{"compound": "trigonal V2Tc3Mn", "space_group": "P-3m1", "method": "r2SCAN", "maximum on-site magnetic moment [μB]": 3.20, "magnetization [T]": 0.36, "magnitude of the spin polarization at the Fermi level [%]": 56, "E(lowest non-FM order) − E(FM) [meV per magnetic atom]": 7}
{"compound": "orthorhombic RbVMoF6", "space_group": "Pmmm", "method": "r2SCAN+U+rVV10", "maximum on-site magnetic moment [μB]": 2.27, "magnetization [T]": 0.00, "E(lowest non-FM order) − E(FM) [meV per magnetic atom]": -61}
{"compound": "trigonal Li2Mg2V3F12", "space_group": "P-31m", "method": "r2SCAN+U", "remark": "the magnetic order is undecided", "maximum on-site magnetic moment [μB]": 2.26, "magnetization [T]": 0.16, "E(lowest non-FM order) − E(FM) [meV per magnetic atom]": -154}
{"compound": "A-site-ordered spinel CuGaCr4S8", "method": "r2SCAN", "maximum on-site magnetic moment [μB]": 2.73, "magnetization [T]": 0.00, "E(lowest non-FM order) − E(FM) [meV per magnetic atom]": -3, "observed": "ordered moment 2.47 μB (for Cr, 2 K, powder neutron diffraction)"}